Calculated properties

zinc-blende GaAs (space group F$\bar{4}$3m); PBEsol (remark: without LO-TO splitting); top zone-centre optical mode 268 cm⁻¹; vs observed: highest zone-centre phonon 269 cm⁻¹ (far-infrared ellipsometry)
Al$_2$RhIr (space group P4/mmm); PBE (remark: without LO-TO splitting); top zone-centre optical mode 331 cm⁻¹
BN (space group P$\bar{6}$m2); rev-vdW-DF2 (remark: without LO-TO splitting); top zone-centre optical mode 1350 cm⁻¹; vs observed: BN (hexagonal, AA' stacking, P63/mmc): highest zone-centre phonon 1366 cm⁻¹ (Raman spectroscopy)
Al$_2$CGe (space group P6$_3$/mmc); MACE-MPA-0 (machine-learned potential) (remark: without LO-TO splitting); top zone-centre optical mode 480 cm⁻¹
HfWVC2 (space group R3m); r2SCAN (remark: without LO-TO splitting); top zone-centre optical mode 673 cm⁻¹
hexagonal close-packed Re, +2.4% biaxial strain parallel to (0001); r2SCAN (remark: without LO-TO splitting); top zone-centre optical mode 102 cm⁻¹
B2 AuMg, -2.4% [001] uniaxial strain; r2SCAN (remark: without LO-TO splitting); top zone-centre optical mode 201 cm⁻¹
CdAg (space group Pm$\bar{3}$m), pressure: 3 GPa; PBEsol (remark: without LO-TO splitting); top zone-centre optical mode 149 cm⁻¹
ScY2AlN4 (space group Cmmm), on the lattice of ScIn2AlN4; PET-OMAD-S (machine-learned potential) (remark: without LO-TO splitting); top zone-centre optical mode 770 cm⁻¹
AlNiCuTa (space group P4mm); r2SCAN (remark: without LO-TO splitting); top zone-centre optical mode 313 cm⁻¹
B2 RuZr, -1.5% biaxial strain parallel to (001); WC (remark: without LO-TO splitting); top zone-centre optical mode 200 cm⁻¹
AlB2-type ZrB$_2$ (space group P6/mmm), biaxially strained by -2.4% in the (11$\bar{2}$0) plane, cell otherwise fixed; r2SCAN (remark: without LO-TO splitting); top zone-centre optical mode 850 cm⁻¹
Mg2PI (space group R-3m); PBEsol (remark: without LO-TO splitting); top zone-centre optical mode 304 cm⁻¹
GaBPSb (space group P3m1); LDA (remark: without LO-TO splitting); top zone-centre optical mode 686 cm⁻¹
NbTa$_2$TiN$_4$ (space group I$\bar{4}$m2); PBEsol (remark: without LO-TO splitting); top zone-centre optical mode 630 cm⁻¹
In$_2$Zn (space group Fm$\bar{3}$m); r2SCAN (remark: without LO-TO splitting); top zone-centre optical mode 137 cm⁻¹
wurtzite ZnO (space group P6$_3$mc); PBEsol (remark: without LO-TO splitting); top zone-centre optical mode 532 cm⁻¹; vs observed: highest zone-centre phonon 552 cm⁻¹ (the silent B1 mode, at 10 K, by inelastic neutron scattering, on a single crystal)
CdZn2S2Te (space group P3m1); Stillinger-Weber (force field) (remark: without LO-TO splitting); top zone-centre optical mode 425 cm⁻¹
Ru$_2$CaGe$_2$ (space group I4/mmm); PBEsol (remark: without LO-TO splitting); top zone-centre optical mode 287 cm⁻¹
zinc-blende ZnSe (space group F-43m); PBEsol (remark: without LO-TO splitting); top zone-centre optical mode 210 cm⁻¹; vs observed: highest zone-centre phonon 205 cm⁻¹ (zinc blende, powder, 300 K, Raman scattering)
delta′-NbN, -1% biaxial strain parallel to (0001); SevenNet-0 (machine-learned potential) (remark: without LO-TO splitting); top zone-centre optical mode 522 cm⁻¹
perovskite VKF$_3$; MACE-MPA-0+D3(BJ) (machine-learned potential) (remark: not the ground state; without LO-TO splitting); top zone-centre optical mode 482 cm⁻¹
Al$_5$Mo$_3$ (space group P4/mmm); PET-OMat-S (machine-learned potential) (remark: without LO-TO splitting); top zone-centre optical mode 365 cm⁻¹
rock-salt BaS (space group Fm-3m); PBEsol (remark: without LO-TO splitting); top zone-centre optical mode 145 cm⁻¹; vs observed: highest zone-centre phonon 150 cm⁻¹ (infrared reflection TO mode)
B1 RbBr; PBE (remark: without LO-TO splitting); top zone-centre optical mode 76 cm⁻¹; vs observed: RbBr (Fm-3m): highest zone-centre phonon 88 cm⁻¹ (film, far-infrared transmission)
NbNaSe$_2$ (space group P6$_3$/mmc); PBEsol (remark: without LO-TO splitting); top zone-centre optical mode 315 cm⁻¹
SnHgLu (space group F$\bar{4}$3m); PET-OMAD-S (machine-learned potential) (remark: without LO-TO splitting); top zone-centre optical mode 124 cm⁻¹
beta-Sn (space group I4$_1$/amd), -0.8% biaxial strain parallel to (001); GFN1-xTB (tight binding) (remark: without LO-TO splitting); top zone-centre optical mode 217 cm⁻¹; vs observed: unstrained Sn (β-Sn, I41/amd): highest zone-centre phonon 132.5 cm⁻¹ (Γ5 mode, neutron scattering)
Ru$_3$Al$_2$Ti (space group P4/mmm); PBEsol (remark: without LO-TO splitting); top zone-centre optical mode 345 cm⁻¹
NiAlBN (space group P4/nmm); r2SCAN (remark: without LO-TO splitting); top zone-centre optical mode 1410 cm⁻¹
MgZnO2 (space group R3m), +1.5% biaxial strain in the (0001) plane; LDA (remark: without LO-TO splitting); top zone-centre optical mode 556 cm⁻¹
InPtLi$_2$ (space group F$\bar{4}$3m); PET-OMAD-S (machine-learned potential) (remark: without LO-TO splitting); top zone-centre optical mode 379 cm⁻¹